First-principles data

When ScZr$_{2}$As (Cmcm, #63) is calculated with r2SCAN+D3(BJ), the average volume per atom is 20.7 Å3/atom. When Sr$_{2}$ZnO$_{3}$ (P$\bar{3}$m1, #164) is calculated with PBEsol, the average volume per atom is 14.2 Å3/atom. When Pd (Fm-3m) is measured, the volume is 14.75 Å³/atom (diffraction). We ran LAK on face-centered cubic Pd and found that its average volume per atom is 16.3 Å3/atom. We ran r2SCAN+SOC on Hf$_{4}$MoN$_{4}$ (I4/m, #87) and found that its average volume per atom is 12.3 Å3/atom. When unstrained CoIn2 (Fddd) is measured, the volume is 18.46 Å³/atom (diffraction). We ran r2SCAN on CoIn$_{2}$ (Fddd, #70) (uniaxially strained by +1.5% along [001]) and found that its average volume per atom is 18.2 Å3/atom. When Co7Au (Fm-3m) is calculated with r2SCAN, the average volume per atom is 11.8 Å3/atom. When SrAg$_{2}$S$_{2}$ (I4$_{1}$/amd, #141) is calculated with r2SCAN, the average volume per atom is 23.9 Å3/atom. We ran OFR2 on LiIn$_{5}$S$_{4}$Se$_{4}$ (P$\bar{4}$2m, #111) and found that its average volume per atom is 26.1 Å3/atom. We ran PET-OMat-S (machine-learned potential) on Mn$_{3}$FeAl$_{4}$ (P4/mmm, #123) (uniaxially strained by -1.5% along [001]) (remark: doubtful: it relaxed to a cell whose proportions differ from the given one's by over 8%) and found that its average volume per atom is 12.9 Å3/atom. When Cd$_{7}$BeS$_{6}$Se$_{2}$ (P3m1, #156) (-1% isotropic strain within the (11$\bar{2}$0) plane) is calculated with HSE06, the average volume per atom is 24.7 Å3/atom. We ran r2SCAN on Ga2AlN3 (Cm) (Cm order with 39% unlike pairs) and found that its average volume per atom is 11.1 Å3/atom. We ran MACE-MPA-0 (machine-learned potential) on RbAg$_{2}$AuS$_{2}$ (C2/m, #12) (33% unlike-species pairs, C2/m ordering) and found that its average volume per atom is 31.2 Å3/atom. We ran MS1 on IrCoAl$_{2}$ (P4/mmm, #123) and found that its average volume per atom is 12.4 Å3/atom. We ran SevenNet-l3i5 (machine-learned potential) on Mn$_{3}$Mg$_{3}$Se$_{2}$Te$_{4}$ (Cm, #8) and found that its average volume per atom is 30.8 Å3/atom. When RuIrCo (P3m1) is calculated with BEEF-vdW, the average volume per atom is 13.4 Å3/atom. When orthorhombic La2Ag2AlInGa4 (Pmm2) is calculated with HSE06, the average volume per atom is 21.6 Å3/atom.